Calculated properties

Compound & Space group & System & Theory & Remark & Result & expt. \\
\hline
PtLuP & P-6m2 & lattice parameters set to YPtP values & HSE06 & - & density of states within about 0.2 eV of the Fermi level 0.288 states/eV per atom; mean Fermi velocity 7.291 10⁵ m/s & - \\
InV$_4$C$_2$As & P-6m2 & - & HSE06 & - & volume 12.2 Å³ per atom & - \\
TiSiC$_2$ & P-4m2 & uniaxial strain ∥ [001]: +1% & r2SCAN & - & energy relative to the unstrained cell 0.844 meV/atom; uniaxial stress, positive in tension 2.392 GPa & - \\
sodium manganese(III) oxide & P2/c & - & PBEsol & - & lattice constant a 2.827 Å; lattice constant b 6.284 Å; lattice constant c 5.542 Å; density 4.301 g/cm³; mean distance to the nearest neighbour 2.010 Å; β of the conventional cell 120.5 ° & NaMnO2 (β, Pmmn): density = 4.2 g/cm³ \\
Al$_3$PAsSb & C222$_1$ & under 4.5 GPa & PBEsol & - & volume 22.6 Å³ per atom & - \\
Ge$_3$C & R-3m & (0001) in-plane biaxial strain of +2.4%, no out-of-plane cell relaxation & r2SCAN & - & calculated band gap 0.00 eV & - \\
Pb$_4$GeSn$_3$ & Amm2 & ε$_{biax}$ = -0.8% in the (010) plane & PBEsol & - & density of states within about 0.2 eV of the Fermi level 0.187 states/eV per atom; energy relative to the unstrained cell 0.969 meV/atom; mean in-plane stress, positive in tension -0.517 GPa & - \\
CdNaKSe$_2$ & I-4m2 & - & PBEsol & - & bulk modulus 22 GPa & - \\
RbAg$_2$PS$_4$ & I-42m & lattice parameters set to Na$_2$RbPS$_4$ values & SOGGA & - & calculated smallest direct gap 1.688 eV & - \\
Ga$_3$InAs$_4$ & Pmm2 & ε$_{biax}$ = +0.5% in the (010) plane & HISS & - & volume 23.9 Å³ per atom & - \\
Al$_3$TaNi$_2$ & Cmmm & lattice parameters set to Ti$_2$TaAl$_3$ values & r2SCAN & - & mean distance to the nearest neighbour 2.787 Å; mean distance from the Ni site to its 12 nearest neighbours 2.830 Å & - \\
Ti2Te & I4/mmm & - & r2SCAN & - & volume 18.2 Å³ per atom & - \\
Zn$_3$LaMg$_4$ & P4/mmm & - & PET-MAD-S 1.6 (machine-learned potential) & - & volume 22.1 Å³ per atom & - \\
CdMgLi$_2$P$_2$ & P-4m2 & - & PBEsol & - & formation energy -0.62 eV per atom & - \\
Ge$_3$Te & P4/mmm & - & PBEsol & doubtful & density of states within about 0.2 eV of the Fermi level 0.465 states/eV per atom; mean Fermi velocity 8.207 10⁵ m/s & - \\
Ge$_2$SiC & Pmm2 & - & r2SCAN & doubtful: the k-mesh, or the interpolation on it, may be too coarse & longest distance from Si to its first shell of neighbours 1.901 Å & - \\
ZrAg$_3$KSe$_4$ & P-43m & - & PET-OMat-S (machine-learned potential) & - & volume 31.0 Å³ per atom & - \\
tantalum monophosphide & I4$_1$md & under uniaxial strain of -2.4% in the [110] direction, other dimensions fixed & LDA & - & calculated band gap 0.00 eV & unstrained TaP (I41md): band gap = 0 eV (metallic, no gap) \\
Cu3SbS4 & P-43m & -2.4% uniaxial strain along [111] & r2SCAN & - & lowest optical phonon at the zone centre (negative if imaginary) 73.18 cm⁻¹ & - \\
Au$_2$LiSbS$_4$ & I-4 & - & PBEsol & - & lowest optical phonon at the zone centre (negative if imaginary) -31.70 cm⁻¹ & - \\
Sn$_4$NiIr & R-3m & - & HSE12s & - & density of states within about 0.2 eV of the Fermi level 0.306 states/eV per atom & - \\
ZnRb$_4$P$_2$ & R-3m & - & BEEF-vdW & - & electron effective mass 0.26 electron masses & - \\
Mg2SnSiN4 & I-42m & at 2 GPa & PBEsol & - & static dielectric constant 9.4 & - \\
GaLi$_3$I$_4$ & I4/mmm & - & PBEsol & - & calculated band gap 1.38 eV & - \\